Ga2STe2 (Imm2), at 4 GPa by r²SCAN+D4 => volume 25.6 Å³/atom
NbTaSnO6 (Cm), +0.5% biaxial strain in the (001) plane by HSE => volume 15.1 Å³/atom
MgRbSb (P4/nmm) by LDA => volume 31.5 Å³/atom
LiN3 (lithium azide) (C2/m) by vdW-DF-cx => volume 10.7 Å³/atom
As4Se3 (tetraarsenic triselenide) (R-3m), at 1.5 GPa by vdW-DF3-opt1 => volume 21.7 Å³/atom
Sc3As2S (Immm), at 5 GPa by MS-B86bl => volume 18.9 Å³/atom
Mg2SnO4 (C2/m) by r²SCAN => volume 12.6 Å³/atom
fcc aluminum, -1.2% uniaxial strain along [111] by PET-OMat-S (machine-learned potential) => volume 16.4 Å³/atom; vs expt.: unstrained Al (Fm-3m): volume = 16.41 Å³/atom (diffraction)
ZnHg2Cd2Se5 (R3m) by PET-MAD-S 1.6 (machine-learned potential) => volume 28.0 Å³/atom
Hf2ZrIr6Pt3 (C2/m), +0.75% biaxial strain in the (001) plane by MS-B86bl => volume 15.5 Å³/atom
Ta2Nb2W4B3C (Cm) by r²SCAN+D3(BJ)-ATM => volume 13.5 Å³/atom
TiZrGe2O8 (Immm), at 10 GPa by rigid-ion Morse (force field) => volume 10.2 Å³/atom
CrMo2TaO6 (R3) by r²SCAN (remark: doubtful) => volume 10.7 Å³/atom
Ag2Sb (C2/c) by r²SCAN => volume 20.6 Å³/atom
MoSe2 (molybdenum diselenide) (R-3m) by r²SCAN+rVV10 => volume 20.2 Å³/atom
Zn2MgSe2Te (Cm) by PET-OMAD-S (machine-learned potential) => volume 25.6 Å³/atom